Computed values

When CuNiSn (space group I4/mmm) is calculated with PBEsol (remark: without LO-TO splitting), the maximum zone-center phonon frequency (no LO-TO splitting) is 258 cm-1. We ran PET-OMat-S (machine-learned potential) on Ag5CuSn2 (space group Pm) (+1% uniaxial strain parallel to [100]) and found that its mean atomic volume is 18.7 Å³ per atom. When Mg5HgSe5Te (space group P3m1) is calculated with PBEsol, the hole effective mass m_h* harmonically averaged over directions is 0.409 m0. We ran LDA on PtNi3 (space group P2/m) (remark: doubtful: it includes the strain energy of another functional's geometry) and found that its formation energy from the elements is 0.13 eV atom⁻¹. When WS2 (space group P6_3/mmc) is calculated with GFN1-xTB (tight binding) (remark: without LO-TO splitting), the maximum zone-center phonon frequency (no LO-TO splitting) is 450 cm-1. Experiment gives WS2 (P63/mmc) a highest zone-centre phonon of 438 cm⁻¹ (at 300 K, by infrared reflectance, on a pressed pellet). We ran PBEsol on MgO (space group Fm-3m) (at 6 GPa) and found that its theoretical band gap is 5.02 eV. Experimentally, MgO (Fm-3m) at ambient pressure has a band gap of 7.8 eV. We ran PET-OMat-S+D3(BJ) (machine-learned potential) on In4Te2SeS (space group P3m1) and found that its shear modulus (VRH average) is 14.24 GPa, its VRH Young's modulus is 36.55 GPa, its elastic stiffness constant C11 is 57.45 GPa, its elastic stiffness constant C12 is 22.19 GPa, its elastic stiffness constant C13 is 14.82 GPa and its elastic stiffness constant C33 is 40.31 GPa. We ran r2SCAN+D3(BJ) on Ga2NP (space group P-6m2) and found that its mean atomic volume is 17.5 Å³ per atom. When Cd4HgS5 (space group R3m) is calculated with PW91, the theoretical minimum direct band gap is 0.656 eV. When Ge2SSe (space group Pmn2_1) ((010) in-plane biaxial strain of -0.8%) is calculated with LDA, the electron effective mass m* is 0.28 m0. We ran PET-OMat-S (machine-learned potential) on fluorite-type CoSi2 and found that its shear modulus (VRH average) is 80.16 GPa, its VRH Young's modulus is 209.2 GPa, its elastic stiffness constant C11 is 255.0 GPa, its elastic stiffness constant C12 is 139.9 GPa, its elastic stiffness constant C44 is 100.1 GPa and its isotropic Poisson ratio (VRH) is 0.304. In the lab, CoSi2 (Fm-3m) shows a Young's modulus of 160 GPa, a C11 of 225 GPa (single crystal, 298 K, ultrasonic), a C12 of 138 GPa (single crystal, 298 K, ultrasonic) and a C44 of 84 GPa (single crystal, 298 K, ultrasonic). We ran PBE on Nb3Mn2CoB (space group Fd-3m) and found that its net magnetic moment μ is 0.63 μ_B/atom. We ran LDA on SnSi2 (space group P3m1) and found that its shear modulus (VRH average) is 47.64 GPa, its VRH Young's modulus is 117.5 GPa, its elastic stiffness constant C11 is 141.1 GPa, its elastic stiffness constant C12 is 42.15 GPa and its elastic stiffness constant C13 is 34.62 GPa. When MgZn2O3 (space group I-4m2) ((100) in-plane biaxial strain of +1%) is calculated with rigid-ion Morse (force field), the mean atomic volume is 11.9 Å³ per atom. When MnFePtNi (space group Pmmm) (+1.2% biaxial strain in the (001) plane) is calculated with LDA, the net magnetic moment μ is 0.00 μ_B/atom. When TaW2Mo2C5 (space group P3m1) (P3m1 order with 17% unlike pairs) is calculated with r²SCAN, the formation energy from the elements is -0.24 eV atom⁻¹. When TiN (space group Fm-3m) (fixed ZrN cell) is calculated with PBE (remark: without LO-TO splitting), the maximum zone-center phonon frequency (no LO-TO splitting) is 238 cm-1. When GaHf2NbO8 (space group I-4) is calculated with r²SCAN, the formation energy from the elements is -3.17 eV atom⁻¹. When In2Ga2SSe3 (space group P3m1) is calculated with PBE+D4 (remark: doubtful: it includes the strain energy of another functional's geometry), the formation energy from the elements is -0.54 eV atom⁻¹. When Hf2CN (space group R-3m) is calculated with PBE (remark: without LO-TO splitting), the maximum zone-center phonon frequency (no LO-TO splitting) is 645 cm-1. When Cd4Se3S (space group P-43m) is calculated with HSE06@PBE, the theoretical minimum direct band gap is 1.392 eV. When a 2D sheet of MoS2 (ε_xx = +1%, other strain components zero, x ∥ shortest lattice vector) is calculated with PBE0@PBE, the valence band maximum below the vacuum level is 6.48 eV. When Cr2OSBr2 (space group Pmm2) is calculated with r2SCAN+rVV10, the formation energy from the elements is -1.34 eV atom⁻¹. When GaAl3O6 (space group R3) ((0001) in-plane biaxial strain of +1.5%) is calculated with r²SCAN (remark: without LO-TO splitting), the maximum zone-center phonon frequency (no LO-TO splitting) is 723 cm-1.